Calculated properties

| crystal | symmetry | case | theory | remark | computed bandgap [eV] | measured |
|---|---|---|---|---|---|---|
| Ba2BiNbO6 | P4/mmm | P = 16 GPa | GGA-PBE | - | 0.00 | Ba2BiNbO6 (double perovskite, R-3): band gap = 2.8 eV (film, 300 K, UV-vis-NIR absorption) |
| CuAu-I ordered In0.5Ga0.5As | P-4m2 | -0.75% equibiaxial strain in (001) | GGA-PBEsol | - | 0.00 | In0.5Ga0.5As (alloy): band gap = 0.8 eV (polycrystal, 100 K, direct, n = 5e16 to 2.5e18 cm-3, photoconductivity) |
| SrMn2As2 | P-3m1 | -1% equibiaxial strain in (0001) | r²SCAN | not the ground state | 0.00 | - |
| fluorite-type silicon dioxide | - | - | GGA-PBE | - | 1.66 | SiO2 (amorphous): band gap = 8.9 eV (approximate) |
| B2AsSb | P-4m2 | -2% equibiaxial strain in (001) | HSE06 | - | 1.26 | - |
| FeNiSe2 | P-3m1 | - | r²SCAN | - | 0.00 | - |
| ordered W0.5Mo0.5GeSi | Cm | -3% equibiaxial strain in (010) | GGA-PBE | - | 0.00 | - |
| Ge5SSe2Te2 | P1 | - | HSE06 | - | 0.44 | - |